## ScPS4, Sn substituting for Sc in a sheet, 1 in 6
HSEsol results
remark: doubtful
ionization energy: 6.1 eV

## ScIrCoSn in F-43m, No. 216, (1 1 0)-oriented surface, 8.9 Å film
DFT (r2SCAN) results
net magnetization: 0.3 μ_B/atom

## CaTi2O4-type MgAl2O4, arsenic dopant on an aluminum site (As(Al)), 1 in 20
TM results
remark: doubtful: it includes the strain energy of another functional's geometry
substitution energy E_sub: 6.8 eV

## In3Al2P5 in C2
DFT (r2SCAN) results
ΔHf: -0.5 eV/atom

## Ba2CuAg3O4 in C2/m, No. 12
PBEsol+D3(BJ) results
electron band mass: 1.11 m₀

## NaBaGaF6 in P312, neutral O interstitial, 27-atom cell
DFT (r2SCAN) results
calculated widest band gap in the vicinity of the Fermi level: 4.264 eV
calculated E_gap (HOMO-LUMO): 4.264 eV

## VWSn in I4/mmm, No. 139, (1 1 0)-oriented surface, 6.7 Å film
WC results
WF: 4.5 eV

## K2OsBr6 in C2/m, No. 12
PET-OMat-S (machine-learned potential) results
cell volume per atom: 33 Å³ per atom
expt.: K2OsBr6 (Fm-3m): volume 30.35 Å³/atom (diffraction)